B1 Rh3 Sc1 (Pm-3m) by PET-MAD-S 1.6 (machine-learned potential) -> atomic volume 13.7 Å³ per atom [experiment: volume = 13.56 Å³/atom (diffraction)]
Ga3AlO6 (Cm), -1.5% biaxial strain in the (010) plane by MACE-MPA-0+D3(BJ) (machine-learned potential) -> atomic volume 10.1 Å³ per atom
zinc-blende SiGe by GFN1-xTB (tight binding) -> atomic volume 23.1 Å³ per atom
Ge1 N4 Si2 (Pm), (010)-plane biaxial strain: -0.75% by DFT (PBE) -> atomic volume 11.1 Å³ per atom
Pt3Au (Pm-3m) by DFT (PBEsol) -> atomic volume 15.4 Å³ per atom
Ge1 Se1 Sn1 Te1 (R3m) by PET-OMat-S (machine-learned potential) -> atomic volume 28.5 Å³ per atom
molybdenum monocarbide (MoC) (P63/mmc) by PET-MAD-S 1.6 (machine-learned potential) -> atomic volume 12.0 Å³ per atom
In1 O4 Pd1 Y1 (I4mm) by DFT (PBE) -> atomic volume 12.9 Å³ per atom
Mg2Mn2N (P4/mmm), +1% uniaxial strain along [100] by PET-OMat-S (machine-learned potential) (remark: not the ground state) -> atomic volume 14.3 Å³ per atom
scheelite SrWO4 (I41/a), at 2 GPa by DFT (PBE) -> atomic volume 14.8 Å³ per atom
Ag (Im-3m) by AM05 -> atomic volume 16.8 Å³ per atom [experiment: Ag (Fm-3m): volume = 16.87 Å³/atom (diffraction)]
Ir3Ni3Cd8 (C2/m), +1.6% biaxial strain in the (010) plane by SevenNet-0 (machine-learned potential) -> atomic volume 17.9 Å³ per atom
H3 Mn1 Na1 (Pm-3m) by DFT (PBEsol) (remark: not the ground state) -> atomic volume 10.1 Å³ per atom
O5 Sb1 Ta1 (I4mm) by PET-OMAD-S (machine-learned potential) -> atomic volume 18.5 Å³ per atom
GaAlAs2 (P3m1) by DFT-LDA -> atomic volume 22.3 Å³ per atom
MgLiBi (P4/nmm) by DFT (PBEsol) -> atomic volume 22.7 Å³ per atom
Mo1 S2 Ta1 Te2 (P3m1) by rVV10 -> atomic volume 23.1 Å³ per atom
Hg2 S1 Se1 (P3m1) by DFT-LDA -> atomic volume 26.5 Å³ per atom
rock-salt CdS (Fm-3m) by DFT-LDA -> atomic volume 19.2 Å³ per atom [experiment: CdS (F-43m): volume = 24.81 Å³/atom (diffraction)]
LaScAl2O6 (Imm2), +4.5% biaxial strain in the (010) plane by DFT (PBEsol) -> atomic volume 10.8 Å³ per atom
Cu2 In1 Na1 O4 (Amm2) by DFT (PBEsol) -> atomic volume 11.7 Å³ per atom
Ge1 Sb2 Se2 Te2 (I-4m2), pressurized to 1 GPa by MACE-MPA-0 (machine-learned potential) -> atomic volume 28.2 Å³ per atom
Al4 Au4 Ba1 Zr1 (P4mm), pressurized to 8 GPa by DFT (PBE) -> atomic volume 19.2 Å³ per atom
Au2 Ni1 Sn1 (Fm-3m) by MACE-MPA-0 (machine-learned potential) -> atomic volume 17.3 Å³ per atom
KAgBr2 (P-3m1) by DFT-LDA -> atomic volume 26.8 Å³ per atom
Al4 Cu1 Rh1 (I422), +1% axial strain in the [110] direction by DFT (PBE) -> atomic volume 15.4 Å³ per atom
Co7 Fe1 (P4/mmm), -1.5% axial strain in the [100] direction by SevenNet-0 (machine-learned potential) -> atomic volume 10.9 Å³ per atom
LaAlO3 (Imma), +1.2% biaxial strain in the (001) plane by r²SCAN+D4 -> atomic volume 11.0 Å³ per atom [experiment: unstrained LaAlO3 (Pm-3m): volume = 11.08 Å³/atom (diffraction)]
Bi1 S3 Sb1 (Cm) by PBE+D3(BJ) -> atomic volume 24.2 Å³ per atom
Ge1 Pd1 Pt1 Si1 (Pm), pressurized to 5 GPa by PET-OMAD-S (machine-learned potential) -> atomic volume 14.9 Å³ per atom
Ge1 S2 Sn1 (P21/m) by rev-vdW-DF2 -> atomic volume 22.9 Å³ per atom
B1 In1 P1 Sb1 (R3m), pressurized to 1.5 GPa by DFT (PBEsol) -> atomic volume 21.1 Å³ per atom